ordered AlAs0.5Sb0.5 (space group P-4m2, No. 115) was studied in HSE06@PBE, where its calculated lowest direct band-gap energy E_dir equals 1.314 eV.
When O5Ta2 (Amm2) is measured, the band gap is 4.0 eV (powder, diffuse reflectance). O5Ta2 (space group Cmmm, No. 65) was studied in HSE06 hybrid DFT, where its calculated lowest direct band-gap energy E_dir equals 4.159 eV.
In experiments on AlF3 (R-3c), the band gap is 11.0 eV (approximate value). Within GW (G₀W₀@PBE), rhombohedral AlF3 is found to have a calculated lowest direct band-gap energy E_dir of 12.16 eV.
Within r2SCAN meta-GGA, ordered MnS0.5Se0.5 (space group R-3m, No. 166) is found to have a calculated lowest direct band-gap energy E_dir of 2.010 eV.
Within LDA (VWN), BiInSe2Te (space group R3m) is found to have a calculated lowest direct band-gap energy E_dir of 0.424 eV.
In the lab, unstrained FLi (rock salt, Fm-3m) shows a band gap of 13.7 eV (mostly low-temperature values). wurtzite FLi (space group P63mc, No. 186) (biaxially strained by -2% in the (11-20) plane) was studied in GW (G₀W₀@PBE), where its calculated lowest direct band-gap energy E_dir equals 12.03 eV.
Within HSE06@PBE, ZrPtS4 (space group P2/m) (+1.5% biaxial strain in the (100) plane) is found to have a calculated lowest direct band-gap energy E_dir of 1.808 eV.
Within HSE06@PBE, MoSeTe (space group P-6m2) is found to have a calculated lowest direct band-gap energy E_dir of 1.162 eV.
BiCsF4 (space group R-3m, No. 166) (at a pressure of 6 GPa) was studied in HSE06@PBE, where its calculated lowest direct band-gap energy E_dir equals 6.071 eV.
Within WC, ordered Ge0.5Si0.5O2 (space group Cmmm, No. 65) is found to have a calculated lowest direct band-gap energy E_dir of 3.028 eV.
Within DFT (PBE), LaNaO6Sn2 (space group Fm-3m, No. 225) (at a pressure of 5 GPa) is found to have a calculated lowest direct band-gap energy E_dir of 1.702 eV.
As measured, O3Y2 (Ia-3) has a band gap of 5.6 eV (approximate). Within PW91, hexagonal O3Y2 (space group P-3m1, No. 164) is found to have a calculated lowest direct band-gap energy E_dir of 4.439 eV.
Within HSEsol, ordered Hf0.5Zr0.5Se2 (space group I-4m2, No. 119) (-1.5% [001] uniaxial strain) (remark: doubtful: the step to a band edge, which was taken from another method's bands, may not hold here) is found to have a calculated lowest direct band-gap energy E_dir of 0.467 eV.
Within HSE06@PBE, Ga4P3As (space group P-4m2) is found to have a calculated lowest direct band-gap energy E_dir of 2.122 eV.
When AsGa (F-43m) is measured, the band gap is 1.43 eV (bulk). Within HSE06@PBE, zinc blende AsGa is found to have a calculated lowest direct band-gap energy E_dir of 1.263 eV.
NbSe4Tl3 (space group I-43m, No. 217) (biaxially strained by +2% in the (110) plane) was studied in DFT (PBE), where its calculated lowest direct band-gap energy E_dir equals 2.027 eV.
NaO8Ta3 (space group Pmmn, No. 59) (-1.2% [010] uniaxial strain) was studied in SCAN, where its calculated lowest direct band-gap energy E_dir equals 3.597 eV.
Within r2SCAN+SOC, a sheet of MoO2 is found to have a calculated lowest direct band-gap energy E_dir of 1.929 eV.
When unstrained CdSe (P63mc) is measured, the band gap is 1.74 eV (300 K). wurtzite CdSe (space group P63mc) (+3% uniaxial strain along [11-20]) was studied in HSE06@PBE, where its calculated lowest direct band-gap energy E_dir equals 1.463 eV.
When BaO3Ti (tetragonal, P4mm) is measured, the smallest direct gap is 3.05 eV (single crystal, 298 K, from k^2 extrapolation, optical absorption edge). BaO3Ti (space group R-3, No. 148) was studied in PBE0, where its calculated lowest direct band-gap energy E_dir equals 5.941 eV.
Within HSE06 hybrid DFT, ordered Hg0.5Mg0.5S (space group P3m1, No. 156) is found to have a calculated lowest direct band-gap energy E_dir of 1.683 eV.
Mg2CdSnO4 (space group Pm) (at 2 GPa) was studied in r2SCAN meta-GGA, where its calculated lowest direct band-gap energy E_dir equals 1.021 eV.
Experimentally, unstrained Cu2O (Pn-3m) has a band gap of 2.1 eV (direct). Cu2O (space group Pn-3m, No. 224) (+1.5% strain along the [001] axis, no transverse cell relaxation) was studied in HSEsol, where its calculated lowest direct band-gap energy E_dir equals 1.852 eV.
AlGe2O6Ta (space group P4/mmm, No. 123) was studied in DFT (PBE), where its calculated lowest direct band-gap energy E_dir equals 1.295 eV.